First-principles data

wurtzite InN | MACE-MPA-0 (machine-learned potential) | incompressibility 113 GPa; vs expt.: bulk modulus 126 GPa (powder)
Co3In2 in P-3m1 | SevenNet-0 (machine-learned potential) (remark: not the ground state) | incompressibility 114 GPa
Mg$_8$YCs in C2/m | PET-OMat-S (machine-learned potential) | incompressibility 19 GPa
GaIn$_2$Sb$_3$ in Cc | PBE | incompressibility 39 GPa
L12 Zn$_3$Mn in Pm$\bar{3}$m, constrained to the VZn$_3$ lattice | SevenNet-l3i5 (machine-learned potential) | incompressibility 97 GPa
CoGe in Pm$\bar{3}$m | PBEsol | incompressibility 174 GPa
face-centered cubic Au | PBEsol | incompressibility 175 GPa; vs expt.: bulk modulus 173.2 GPa (300 K)
SnZrSrBaO$_6$ in P4$_2$/mmc | rigid-ion Morse (force field) | incompressibility 166 GPa
NiScSb in F$\bar{4}$3m, constrained to the LuNiSb lattice | PET-OMat-S (machine-learned potential) | incompressibility 75 GPa
TiSiO$_4$ in P2 | SevenNet-0 (machine-learned potential) | incompressibility 63 GPa
YGa3 in Pm-3m | PBEsol | incompressibility 77 GPa
V$_3$Zr$_2$N$_5$ in R$\bar{3}$m | MACE-MPA-0 (machine-learned potential) | incompressibility 245 GPa